Computed values

CoSe (P6₃/mmc), -2.4% [0001] uniaxial strain by PBEsol → atomic volume 13.8 Å³ per atom; vs experiment: unstrained CoSe (P63/mmc): volume = 15.12 Å³/atom (diffraction)
ordered ScIn₀.₅Ga₀.₅O₃ (R3), -1.5% [11̄00] uniaxial strain by r²SCAN (remark: without LO-TO splitting) → maximum zone-center phonon frequency (no LO-TO splitting) 656 1/cm
CoPb (Pm3̄m) by PET-OMat-S (machine-learned potential) → enthalpy of formation 0.57 eV/atom
Zn₃S₂Te (P3m1) by Stillinger-Weber (force field) → atomic volume 22.9 Å³ per atom
InGa₂Al₃As₆ (P31m) by r²SCAN → ΘD (elastic) 347.2 K
ordered ZrS₀.₇₅SeTe₀.₂₅ (Cm), constrained to the Mo₄S₃Se₄Te lattice by r2SCAN+D3(BJ) → mean nearest-neighbor separation 2.553 Å, mean distance between the zirconium site and the 6 closest atoms 2.610 Å
HfGeO₄ (P4̄m2) by PBE → atomic volume 10.9 Å³ per atom; vs experiment: HfGeO4 (I41/a): volume = 10.34 Å³/atom (diffraction)
SiCO₄ (P2₁), +2.4% (001) biaxial strain by PBE → calculated energy band gap 6.01 eV
LiPd2Ga (Fm-3m), on the lattice of LiPd2Sn by PBEsol → mean nearest-neighbor separation 2.708 Å, mean distance between the gallium site and the 8 closest atoms 2.708 Å
H₃Cu₂O₃Cl (R3̄m), +1.6% (101̄0) biaxial strain by MACE-MPA-0 (machine-learned potential) → atomic volume 11.2 Å³ per atom; vs experiment: unstrained H3Cu2O3Cl (R-3m): volume = 10.50 Å³/atom (diffraction)
InTe (P6₃/mmc) by PBE+D3(BJ) → volumetric mass density 5.749 g/cm3, mean nearest-neighbor separation 2.814 Å, length of lattice vector a 4.297 Å, c-axis length 17.52 Å, mean distance between the tellurium site and the 3 closest atoms 2.850 Å; vs experiment: InTe (tetragonal, I4/mcm): density = 6.29 g/cm³
CdInAlO₄ (Imma) by MACE-MPA-0 (machine-learned potential) → lowest zone-center optical phonon frequency (negative if imaginary) 98.68 1/cm